## SnCdAs2(11-20) surface (space group R-3m), 7.9 Å thick film
rSCAN results
remark: doubtful: it includes the strain energy of another functional's geometry
surface formation energy: 0.5 J/m^2

## NiRuSi2(100) surface (space group Pmn2_1), 7.5 Å thick film
PBEsol results
calculated Eg: 0.0 eV

## m-ZrO2(001) surface, 10.6 Å thick film
MACE-MPA-0 (machine-learned potential) results
surface formation energy: 1.1 J/m^2
experiment: ZrO2 (monoclinic, P21/c): mean surface energy = 2.9 J/m² (surface enthalpy, hydrated surface, averaged over facets, calorimetry on nanoparticles)

## AgO4I(110) surface (space group I-42m), 7.4 Å thick film
HSE06@PBE results
electron affinity (EA): 5.7 eV

## InScF6(10-10) surface (space group R-3), 8.1 Å thick film
PBEsol results
remark: doubtful: the cells may differ in a second way, such as a distortion that only some of them made, so their differences needn't come from the stated change
ionization energy: 9.2 eV

## Bi2Fe2CuAu(001) surface (space group P-4m2), 22.7 Å thick film
PBEsol results
electronic density of states near the Fermi level (within about 0.2 eV): 1.025 states/eV per atom
spin polarization near EF: -54.48 %
maximum atom-resolved spin moment: 2.828 Bohr magnetons

## Si5GeN8 (space group I-4)
HSEsol results
calculated largest spacing between adjacent energy levels near the Fermi level: 5.187 eV
calculated HOMO-LUMO gap: 5.187 eV

## Al12NbTaTi2 (space group Pmmm), neutral vacant aluminum site (site 6 of 6), periodic cell with 32 atoms
WC results
electronic density of states near the Fermi level (within about 0.4 eV): 0.458 states/eV per atom

## hexagonal RuZrP(10-10) surface, 11.1 Å thick film
PBE results
remark: doubtful: it includes the strain energy of another functional's geometry
surface formation energy: 2.2 J/m^2

## ThCl4 (space group I41/amd), (110) surface, 17.9 Å film
r2SCAN results
calculated Eg: 4.1 eV

## PbAs2O6 (space group P-31m)
PBE results
a: 4.980 Å
c-axis length: 5.558 Å
crystallographic density Dx: 6.302 g/cc
average nearest-neighbour interatomic distance: 1.954 Å
minimum interatomic distance: 1.876 Å
experiment: a = 4.87, c = 5.49 Å (PbSb2O6 type), density = 6.42 g/cm³ (288 K, specific gravity 15/15 C, crystalline salt)

## Si2CGe (space group P3m1)
PBEsol results
electronic density of states near the Fermi level (within about 0.4 eV): 0.189 states/eV per atom

## rhombohedral Bi2Se3 (space group R-3m)
LDA results
calculated smallest direct gap: 0.204 eV
experiment: band gap = 0.28 eV (tetradymite type)

## TiSSe (space group P3m1), neutral Se interstitial, 27-atom cell, from the pure elements
r2SCAN+rVV10 results
remark: doubtful: it includes the strain energy of another functional's geometry
formation energy: 3.4 eV

## Ni2Co(0001) surface (space group P-3m1), 6.0 Å thick film
PBEsol results
electronic density of states near the Fermi level (within about 0.2 eV): 1.417 states/eV per atom
spin polarization near EF: -78.90 %
maximum atom-resolved spin moment: 1.751 Bohr magnetons

## 1T-PtSe2
PBE+D3(BJ) results
cell volume per atom: 20 Å^3/atom
experiment: volume = 20.18 Å³/atom (diffraction)